C14H10N2 [P21/c]
functional: SCAN+rVV10
mean atomic volume: 8.7 Å^3/atom
lab value: volume 9.51 Å³/atom (296 K, diffraction)

tetragonal intermetallic Ba3Mg4La [#123]
functional: r²SCAN
formation energy: -0.06 eV/atom

orthorhombic Pb3ZnSe3Te [#25]
functional: GGA-PBEsol
computed minimum direct energy gap: 0.401 eV

rhombohedral intermetallic Au2AgSn4 [#166], at a pressure of 6 GPa
functional: r²SCAN
lattice parameter along the a axis: 4.449 Å
lattice parameter c: 27.55 Å
ρ_calc: 10.30 g/cm³
mean NN distance: 2.765 Å
shortest bond length from Ag to its first coordination sphere: 2.729 Å
d_max from Ag to its first coordination shell: 2.880 Å

hexagonal Ni6Ge2Si [#189]
functional: PET-OMat-S (machine-learned potential)
incompressibility: 144 GPa

NbTa3C2 [C2/m], +3% biaxial strain in the (001) plane, other dimensions held
functional: GGA-PBEsol
mean density of states in a window of roughly ±0.4 eV centred on E_F: 0.334 states/eV per atom
energy difference ΔE with respect to the unstrained lattice: 44.27 meV per atom
mean in-plane stress σ_∥ (positive = tensile): 16.14 GPa

bromoform (CHBr3) [P63], at 4 GPa
functional: vdW-DF-cx
remark: doubtful
hole effective mass (harmonic mean over directions): 0.953 m_0

tetragonal cesium magnesium cadmium arsenide CsMg2Cd2As3 [#115]
functional: WC
average electron effective mass: 0.09 m_0

cubic lead tin oxide PbSnO3 [#221], at the lattice parameters of PbTiO3
functional: r²SCAN
hole effective mass (harmonic mean over directions): 0.664 m_0

tetragonal yttrium copper oxide Y3CuO [#127]
functional: PET-OMat-S (machine-learned potential)
mean atomic volume: 20.6 Å^3/atom

Sc6SnGeSe4 [C2/m]
functional: r²SCAN+rVV10
computed bandgap energy: 0.00 eV

tetragonal intermetallic MnPd2Pt9 [#123]
functional: GGA-PBEsol
mean atomic volume: 14.7 Å^3/atom

hexagonal intermetallic TaAl2 [#181]
functional: rev-vdW-DF2
mean density of states in a window of roughly ±0.2 eV centred on E_F: 0.669 states/eV per atom

tetragonal intermetallic Ta2NbWCo8 [#115]
functional: AM05
remark: doubtful: it includes the strain energy of another functional's geometry
formation energy: -0.18 eV/atom

Hg3Cd2Se5 [R-3m]
functional: GGA-PBEsol
remark: doubtful: the average over energy may be far from the value at the Fermi level itself, and can even change the other way
mean density of states in a window of roughly ±0.2 eV centred on E_F: 0.427 states/eV per atom

tetragonal zinc manganese germanide ZnMnGe [#129]
functional: PET-OMat-S (machine-learned potential)
remark: not the ground state
mean atomic volume: 14.8 Å^3/atom